PdCo<sub>3</sub> (Cmmm, orthorhombic) | DFT-PBE | ΔE<sub>f</sub> 0.1 eV per atom
BiInNi<sub>2</sub>O<sub>6</sub> (R3, rhombohedral) | PET-OMat-S (machine-learned potential) | incompressibility 140 GPa
Al<sub>6</sub>P<sub>5</sub>N (P31m, trigonal) | DFT-PBEsol | ΔE<sub>f</sub> -0.7 eV per atom
lithium indium disulfide (R3m, rhombohedral) | PET-OMat-S (machine-learned potential) (remark: without LO-TO splitting) | highest Γ-point phonon frequency 389 1/cm [experiment: LiInS2 (Pna21): highest zone-centre phonon = 400.4 cm⁻¹ (single crystal, polarized infrared reflectivity fit)]
CuAu-type LiBi | DFT-PBEsol | calculated density 7.745 g/cm3 | average nearest-neighbour interatomic distance 3.154 Å | unit cell dimension a 3.307 Å | unit-cell parameter c 4.232 Å | average of the 12 shortest interatomic distances from the Li site 3.205 Å [experiment: density = 7.43 g/cm³ (tetragonal, X-ray), a = 3.361, c = 4.24 Å (α, L1_0)]
LiInSn<sub>2</sub>O<sub>6</sub> (Pmm2, orthorhombic), (001)-plane biaxial strain: -0.5% | MACE-MPA-0+D3(BJ) (machine-learned potential) | cell volume per atom 14 A^3/atom
magnesium diiodide, 2D slab | HSE06@PBE | ionization energy 6.9 eV
Ge<sub>7</sub>Sn (P3m1, trigonal), (0001)-plane biaxial strain: +1.5% | DFT-PBE | total energy per atom referenced to zero strain 4.305 meV per atom | avg. in-plane stress (+ = tension) 1.849 GPa